Calculated properties

formula; symmetry; case; theory; remark; result; experiment
ZrTa2W2Cr; No. 12; -; PBE; -; ΔH_f 0.14 eV per atom; -
fcc cobalt; -; -; LDA (VWN); -; net spin moment 1.60 μB/atom; net moment = 1.75 μB/atom (extrapolated to 0 K, by extrapolation from cubic alloys)
CrI2 (chromium diiodide); -; 2D sheet; HSE06; -; IP 6.10 eV; -
CaGa5; No. 216; at 1 GPa; WC; -; electronic DOS g(E_F) 0.591 states/eV per atom; -
2H-SnS2; P-3m1; -1% uniaxial strain along [11-20]; PBE+D3(BJ); -; "energy difference ΔE with respect to the unstrained lattice 0.815 meV/atom; σ (uniaxial, tension positive) -1.170 GPa"; -
HfZr2Nb2N5; No. 107; -; SCAN; -; N(E) within ~0.2 eV of E_F 0.338 states/eV per atom; -
Al3SbAs2; No. 156; -; PET-OMat-S+D3(BJ) (machine-learned potential); -; "Hill shear modulus 35.04 GPa; Young's modulus (Voigt–Reuss–Hill average) 89.18 GPa; elastic stiffness coefficient c11 117.2 GPa; elastic stiffness coefficient c12 40.90 GPa; elastic stiffness coefficient c13 35.38 GPa; elastic stiffness coefficient c33 130.3 GPa"; -
TiTa; No. 221; -; SCAN; doubtful: it includes the strain energy of another functional's geometry; ΔH_f 0.12 eV per atom; -
TiMo; No. 166; -; PBE; doubtful: it includes the strain energy of another functional's geometry; ΔH_f 0.19 eV per atom; -
Sn3Pb3Si2; No. 25; at 0.5 GPa; PET-OMat-S (machine-learned potential); -; V/N 34.0 Å³/atom; -
Zn7S4Se3; No. 160; -; MACE-MPA-0 (machine-learned potential); -; lowest zone-center optical phonon frequency (negative if imaginary) 32.04 cm⁻¹; -
ordered In0.5Ga0.5AlSe3; No. 8; -1.2% biaxial strain in the (001) plane; r2SCAN; -; "maximum distance from Se to its first-shell neighbors 2.636 Å; relative change in the (001) interplanar spacing 0.349 %"; -
WMo2ReS8; No. 25; +0.75% uniaxial strain along [001]; PBE+D3(BJ); -; V/N 17.3 Å³/atom; -
chalcopyrite-type LiPN2; -; -1.5% biaxial strain in the (001) plane; GW (G0W0 from PBE); -; computed minimum direct band gap 6.129 eV; -
ordered Hg0.125Zn0.875S0.75Te0.25; No. 156; -; optB88-vdW; -; ΔH_f -0.70 eV per atom; -
Co6PtNi; No. 187; -; PBEsol; -; net spin moment 1.36 μB/atom; -
Ge5C; Imm2; -; PBE; -; N(E) within ~0.2 eV of E_F 0.080 states/eV per atom; -
Au3CuBi4; P2/m; -; LDA; -; N(E) within ~0.2 eV of E_F 0.406 states/eV per atom; -
CrPbO4; No. 65; -1% biaxial strain in the (001) plane; PBEsol; -; V/N 11.6 Å³/atom; unstrained CrPbO4 (P21/c): volume = 14.67 Å³/atom (diffraction)
WReTe4; No. 187; -; LDA; doubtful: it includes the strain energy of another functional's geometry; ΔH_f 0.07 eV per atom; -
Ge2Al2Se5; No. 164; -; PET-OMAD-S (machine-learned potential); doubtful: it includes the strain energy of another functional's geometry; ΔH_f -0.51 eV per atom; -
ordered CuScS1.5Se0.5; No. 5; -3% uniaxial strain along [100]; PBEsol; -; energy difference ΔE with respect to the unstrained lattice 1.739 meV/atom; -
CrBr2 (chromium dibromide); No. 12; -; LDA; not the ground state; largest on-site spin moment 3.389 μB; -
Gd6Fe7Pt16; Fm-3m; -; PBE+U; -; unit-cell parameter a 12.66 Å; -